Task: estimate the EAM (force field) result for Cu2AuPd2 (C2/m).
Answer: mean atomic volume 14.2 Å³/atom

Task: estimate the AM05 result for TiYLa2 (Pmmm).
Answer: mean atomic volume 28.6 Å³/atom

Q: What does WC give for Sn2NiSrGe (I4mm)?
A: The mean atomic volume is 22.2 Å³/atom.

Task: estimate the DFT-LDA result for Al3As2P (P3m1).
Answer: mean atomic volume 21.6 Å³/atom

Q: What does MS0 give for LiO8 (F222)?
A: The mean atomic volume is 10.2 Å³/atom.

When NbO (Pm-3m) at ambient pressure is measured, the volume is 12.44 Å³/atom (diffraction).
Q: What does r2SCAN+D3(BJ) give for NbO (Pm-3m) (at 5 GPa)?
A: The mean atomic volume is 12.2 Å³/atom.

Task: estimate the MS-B86bl result for AuPtRhY (Pmmm).
Answer: mean atomic volume 17.2 Å³/atom

Q: What does HSE06 hybrid DFT give for ordered Cs0.5Rb0.5CaAs (P4mm)?
A: The mean atomic volume is 36.4 Å³/atom.

Task: estimate the r2SCAN-L result for ZnRh2Ta (Pmmm).
Answer: mean atomic volume 14.9 Å³/atom

Q: What does DFT (PBEsol) give for ordered AgCdI1.5Cl1.5 (Cm)?
A: The mean atomic volume is 29.1 Å³/atom.

Q: What does GFN1-xTB (tight binding) give for wurtzite BeTe (P63mc) (at 1 GPa)?
A: The mean atomic volume is 21.2 Å³/atom.

Q: What does r2SCAN meta-GGA give for InKRb2Br4 (P2/m)?
A: The mean atomic volume is 38.9 Å³/atom.